First-principles data

| Crystal | Symmetry | System | Method | Remark | Result | measured |
|---|---|---|---|---|---|---|
| ordered HfS1.25Te0.75 | Pm | +0.8% uniaxial strain along [100] | r²SCAN+D3(BJ) | - | unit cell dimension a 6.526 Å; b 3.753 Å; cell parameter along the c axis 12.78 Å; crystallographic density D_x 6.675 g/cc; ⟨d_NN⟩ 2.622 Å; minimum first-shell distance around Te 2.878 Å | - |
| Li2BaP2 | I4/mmm | - | DFT-HSE06 | - | unit cell dimension a 4.424 Å; cell parameter along the c axis 10.07 Å; crystallographic density D_x 3.592 g/cc; ⟨d_NN⟩ 2.618 Å | - |
| AgInCl4 | I-4 | at 3 GPa | DFT-r2SCAN | - | unit cell dimension a 5.292 Å; cell parameter along the c axis 10.79 Å; crystallographic density D_x 4.005 g/cc; ⟨d_NN⟩ 2.397 Å; minimum first-shell distance around In 2.372 Å; longest In–neighbour distance in the first coordination sphere 2.372 Å | - |
| TeSe2 | R-3m | - | HSE06+D3 | - | unit cell dimension a 3.913 Å; cell parameter along the c axis 19.11 Å; crystallographic density D_x 5.613 g/cc; ⟨d_NN⟩ 2.789 Å; minimum first-shell distance around Te 2.789 Å; longest Te–neighbour distance in the first coordination sphere 2.789 Å | - |
| Ni8Sn | I4/mmm | +1.5% biaxial strain in the (001) plane | DFT-r2SCAN | - | unit cell dimension a 7.686 Å; cell parameter along the c axis 3.527 Å; crystallographic density D_x 9.376 g/cc; ⟨d_NN⟩ 2.448 Å; minimum first-shell distance around Ni 2.419 Å; longest Ni–neighbour distance in the first coordination sphere 2.673 Å | - |
| scheelite-type YVO4 | I41/a | -2% uniaxial strain along [001] | DFT-r2SCAN | - | unit cell dimension a 5.056 Å; cell parameter along the c axis 10.98 Å; crystallographic density D_x 4.824 g/cc; ⟨d_NN⟩ 1.827 Å; minimum first-shell distance around V 1.722 Å; longest V–neighbour distance in the first coordination sphere 1.722 Å | unstrained YVO4 (I41/a): a = 5.04, c = 11.24 Å (powder, X-ray diffraction); unstrained YVO4 (I41/amd): density 4.22 g/cm³ (298 K) |
| wolframite InTaO4 | P2/c | - | DFT-r2SCAN | - | unit cell dimension a 4.848 Å; b 5.811 Å; cell parameter along the c axis 5.179 Å; crystallographic density D_x 8.190 g/cc; ⟨d_NN⟩ 1.967 Å; lattice angle β of the conventional cell 91.30 ° | a = 4.829, b = 5.779, c = 5.159 Å (powder XRD, on the paper's own axes) |
| HfTiSe2Te2 | P-3m1 | +1% uniaxial strain along [11-20] | r²SCAN+D3(BJ) | - | unit cell dimension a 3.754 Å; cell parameter along the c axis 12.71 Å; crystallographic density D_x 6.805 g/cc; ⟨d_NN⟩ 2.718 Å; minimum first-shell distance around Hf 2.841 Å; longest Hf–neighbour distance in the first coordination sphere 2.848 Å | - |
| Mg3Sc4Hf | P4/mmm | - | DFT-r2SCAN | - | unit cell dimension a 3.261 Å; cell parameter along the c axis 17.61 Å; crystallographic density D_x 3.825 g/cc; ⟨d_NN⟩ 3.169 Å | - |
| BaMg2S3 | Immm | - | DFT-HSE06 | - | unit cell dimension a 4.089 Å; b 5.198 Å; cell parameter along the c axis 12.96 Å; crystallographic density D_x 3.400 g/cc; ⟨d_NN⟩ 2.614 Å | - |
| Heusler NbCo2Al | - | - | DFT-r2SCAN | - | unit cell dimension a 5.935 Å; crystallographic density D_x 7.553 g/cc; ⟨d_NN⟩ 2.570 Å; minimum first-shell distance around Nb 2.570 Å; longest Nb–neighbour distance in the first coordination sphere 2.570 Å | a = 5.94 Å |
| WRh2 | Cmcm | - | DFT-r2SCAN | - | unit cell dimension a 2.754 Å; b 14.19 Å; cell parameter along the c axis 4.379 Å; crystallographic density D_x 15.12 g/cc; ⟨d_NN⟩ 2.693 Å | - |
| chalcopyrite AgAlSe2 | I-42d | at 2 GPa | DFT-r2SCAN | - | unit cell dimension a 5.951 Å; cell parameter along the c axis 10.77 Å; crystallographic density D_x 5.096 g/cc; ⟨d_NN⟩ 2.441 Å; minimum first-shell distance around Se 2.377 Å; longest Se–neighbour distance in the first coordination sphere 2.632 Å | AgAlSe2 (I-42d) at ambient pressure: a = 5.968 Å; AgAlSe2 (chalcopyrite, I-42d) at ambient pressure: density 5.07 g/cm³ (X-ray) |
| Rb2PdF3Br | Amm2 | - | DFT-HSE06 | - | unit cell dimension a 3.911 Å; b 10.33 Å; cell parameter along the c axis 8.245 Å; crystallographic density D_x 4.128 g/cc; ⟨d_NN⟩ 2.296 Å; average distance between Rb and its 6 nearest neighbours 2.942 Å | - |
| Hf2Au2CuZnAl2 | P-4m2 | - | DFT-r2SCAN | doubtful: the k-mesh, or the interpolation on it, may be too coarse | unit cell dimension a 4.574 Å; cell parameter along the c axis 6.378 Å | - |
| Mg7Sn | P-6m2 | - | DFT-r2SCAN | doubtful: the k-mesh, or the interpolation on it, may be too coarse | unit cell dimension a 6.293 Å; cell parameter along the c axis 5.267 Å | - |
| BaSr5SSe3Te2 | Cm | -0.8% uniaxial strain along [100] | DFT-HSE06 | - | unit cell dimension a 19.73 Å; b 4.543 Å; cell parameter along the c axis 9.118 Å; crystallographic density D_x 4.586 g/cc; ⟨d_NN⟩ 3.151 Å; minimum first-shell distance around Ba 3.218 Å | - |
| VCo3Al2 | P4/mmm | -2.4% uniaxial strain along [001] | DFT-PBEsol | - | unit cell dimension a 2.849 Å; cell parameter along the c axis 8.414 Å; crystallographic density D_x 6.848 g/cc; ⟨d_NN⟩ 2.437 Å; minimum first-shell distance around Co 2.429 Å; longest Co–neighbour distance in the first coordination sphere 2.850 Å | - |
| K2Li4AsSb | Pmm2 | - | DFT-PBEsol | - | unit cell dimension a 4.584 Å; b 6.787 Å; cell parameter along the c axis 6.395 Å; crystallographic density D_x 2.526 g/cc; ⟨d_NN⟩ 2.801 Å | - |
| YbHgSn | P6_3mc | -1% biaxial strain in the (0001) plane | DFT-r2SCAN | - | unit cell dimension a 4.775 Å; cell parameter along the c axis 7.728 Å; crystallographic density D_x 10.71 g/cc; ⟨d_NN⟩ 2.942 Å; minimum first-shell distance around Sn 2.862 Å; longest Sn–neighbour distance in the first coordination sphere 3.522 Å | - |
| SrAg2Te2 | P-3m1 | - | DFT-r2SCAN | - | unit cell dimension a 4.695 Å; cell parameter along the c axis 7.719 Å; crystallographic density D_x 6.295 g/cc; ⟨d_NN⟩ 2.971 Å | - |
| Mg2CdHgSe4 | Pm | - | DFT-r2SCAN | - | unit cell dimension a 7.337 Å; b 4.436 Å; cell parameter along the c axis 7.375 Å; crystallographic density D_x 4.873 g/cc; ⟨d_NN⟩ 2.594 Å; lattice angle β of the conventional cell 105.9 ° | - |
| Lu2PdAg | P4/mmm | - | DFT-PBEsol | - | unit cell dimension a 3.435 Å; cell parameter along the c axis 6.949 Å; crystallographic density D_x 11.43 g/cc; ⟨d_NN⟩ 2.966 Å | - |
| Fr6H2BrCl3 | Cm | - | DFT-r2SCAN | - | unit cell dimension a 25.95 Å; b 4.943 Å; cell parameter along the c axis 8.566 Å; crystallographic density D_x 4.888 g/cc; ⟨d_NN⟩ 3.454 Å; lattice angle β of the conventional cell 109.3 ° | - |
| SrRu2P2 | Fmmm | - | DFT-r2SCAN | - | unit cell dimension a 5.703 Å; b 5.702 Å; cell parameter along the c axis 11.32 Å; crystallographic density D_x 6.346 g/cc; ⟨d_NN⟩ 2.512 Å; average distance between Sr and its 22 nearest neighbours 3.564 Å | - |
| CsKH2I4 | I422 | at 0.5 GPa | DFT-HSE06 | - | unit cell dimension a 8.177 Å; cell parameter along the c axis 9.196 Å; crystallographic density D_x 3.681 g/cc; ⟨d_NN⟩ 2.383 Å; minimum first-shell distance around H 1.903 Å; longest H–neighbour distance in the first coordination sphere 1.903 Å | - |
| Zn2HfO4 | Imma | - | DFT-r2SCAN | - | unit cell dimension a 5.985 Å; b 6.277 Å; cell parameter along the c axis 8.744 Å; crystallographic density D_x 7.546 g/cc; ⟨d_NN⟩ 2.023 Å | - |
| Cu2Al | P-3m1 | - | DFT-r2SCAN | - | unit cell dimension a 4.115 Å; cell parameter along the c axis 5.044 Å; crystallographic density D_x 6.916 g/cc; ⟨d_NN⟩ 2.493 Å | - |
| FeCo2In4 | I4/mmm | - | DFT-r2SCAN | doubtful: the run may have ended in a false, metastable or unconverged electronic or spin state | unit cell dimension a 6.193 Å; cell parameter along the c axis 6.423 Å; crystallographic density D_x 8.534 g/cc; ⟨d_NN⟩ 2.715 Å; average distance between In and its 6 nearest neighbours 2.715 Å | - |
| In4PAs2Sb | P-4m2 | - | DFT-r2SCAN | - | unit cell dimension a 4.367 Å; cell parameter along the c axis 12.32 Å; crystallographic density D_x 5.385 g/cc; ⟨d_NN⟩ 2.650 Å | - |
| B3P2Sb | Imm2 | +2.4% uniaxial strain along [100] | DFT-PBEsol | - | unit cell dimension a 3.428 Å; b 10.05 Å; cell parameter along the c axis 4.733 Å; crystallographic density D_x 4.400 g/cc; ⟨d_NN⟩ 1.998 Å; minimum first-shell distance around B 1.952 Å | - |
| SrZn2 | I4_1/amd | - | DFT-r2SCAN | - | unit cell dimension a 4.492 Å; cell parameter along the c axis 15.05 Å; crystallographic density D_x 4.775 g/cc; ⟨d_NN⟩ 2.815 Å | - |